Calculated properties

CuGa2AsS2 (space group I-4m2, #119), uniaxial strain ε = -1% along [100]
functional: PBEsol+D3(BJ)
volume: 19.4 Å³/atom

BiSb3S4TeSe (space group Cm, #8)
functional: PET-OMat-S+D3(BJ) (machine-learned potential)
volume: 26.3 Å³/atom

In2AlSb3 (space group Cm, #8)
functional: PET-OMAD-S (machine-learned potential)
volume: 25.4 Å³/atom

PdAlSn (space group F-43m, #216)
functional: HSE
volume: 19.4 Å³/atom

Sb2Se2Te (space group R3m, #160), uniaxial strain ε = +1.2% along [1-100]
functional: HSE06+D3(BJ)
volume: 26.9 Å³/atom
measured: unstrained Sb2Se2Te (R3m): volume 28.79 Å³/atom (diffraction)

AlPS3Se (space group P1, #1)
functional: r²SCAN
volume: 23.8 Å³/atom

CuGaGe (space group F-43m)
functional: DFT-LDA
volume: 15.7 Å³/atom

Sc2AsSe (space group C2/m, #12)
functional: PET-MAD-S 1.6 (machine-learned potential)
volume: 20.5 Å³/atom

hexagonal iron germanide, uniaxial strain ε = -1.2% along [1-100]
functional: r²SCAN+rVV10
volume: 14.5 Å³/atom
measured: unstrained FeGe (P213): volume 12.89 Å³/atom (diffraction)

IrAu3 (space group I4/mmm)
functional: SOGGA
volume: 16.0 Å³/atom

strontium peroxide (space group Cmcm, #63)
functional: OFR2
volume: 17.1 Å³/atom
measured: SrO2 (I4/mmm): volume 13.76 Å³/atom (diffraction)

MgNiO2 (space group Pmmm, #47)
functional: r²SCAN
volume: 9.1 Å³/atom

spinel MgTi2O4
functional: PET-MAD-S 1.6 (machine-learned potential)
volume: 10.8 Å³/atom

Zn2Ge2P3As (space group C2, #5)
functional: r²SCAN
volume: 20.5 Å³/atom

Nb2VMo (space group Fm-3m, #225)
functional: MS0
volume: 16.1 Å³/atom

CaIrSn (space group P4/nmm, #129)
functional: PET-OMat-S (machine-learned potential)
volume: 23.6 Å³/atom

La3ScS6 (space group P3m1, #156)
functional: HSE
volume: 24.9 Å³/atom

zirconium trisulfide (space group P21/m, #11), uniaxial strain ε = +1.5% along [010]
functional: rVV10
volume: 21.6 Å³/atom

LiZrIrPb (space group F-43m)
functional: PET-OMat-S (machine-learned potential)
volume: 17.8 Å³/atom

Ag3Co (space group I4/mmm)
functional: r²SCAN+rVV10
remark: not the ground state
volume: 15.8 Å³/atom

strontium telluride (space group P63/mmc, #194)
functional: GGA-PBEsol
volume: 36.7 Å³/atom

DyAu3Ga2 (space group P6/mmm, #191)
functional: MACE-MPA-0 (machine-learned potential)
volume: 19.8 Å³/atom

InSn (space group Pmmn)
functional: HSE
volume: 26.8 Å³/atom

CuRuCo4Ni4 (space group P2/m, #10)
functional: HSEsol
volume: 11.3 Å³/atom

SnGeSi (space group C2/m, #12), -0.8% equibiaxial strain in (100)
functional: PET-OMAD-S (machine-learned potential)
volume: 25.0 Å³/atom

TiAuIn (space group F-43m)
functional: r²SCAN
volume: 20.8 Å³/atom

La3PdAl3Si2 (space group P-62m)
functional: LAK
volume: 22.9 Å³/atom

YOs2Al2B (space group P4/mmm, #123)
functional: HSE
volume: 15.8 Å³/atom

Ca2MgH6 (space group P-3m1, #164)
functional: GGA-PBEsol
volume: 10.1 Å³/atom

La6N2O2Se3S (space group Cm, #8)
functional: SevenNet-0 (machine-learned potential)
volume: 24.0 Å³/atom

CaN2Cl2 (space group C2/m, #12), +0.8% equibiaxial strain in (001)
functional: HSE06+D3
volume: 26.8 Å³/atom

C11b Cr2Al, uniaxial strain ε = -2% along [100]
functional: SCAN
volume: 12.1 Å³/atom